Calculations on ScAg2 (space group I4/mmm) with PBE yield an atomic volume of 19.0 A^3/atom.
With r²SCAN, we obtain for B2 MgY an atomic volume of 27.8 A^3/atom. Measurements on it find a volume of 27.65 Å³/atom (diffraction).
With PET-OMat-S (machine-learned potential), we obtain for LuIn3 (space group Pm-3m) an atomic volume of 24.7 A^3/atom. When it is measured, the volume is 23.59 Å³/atom (diffraction).
Calculations on L12 LaSn3 with r²SCAN yield an atomic volume of 27.5 A^3/atom. Experimentally, it has a volume of 27.34 Å³/atom (diffraction).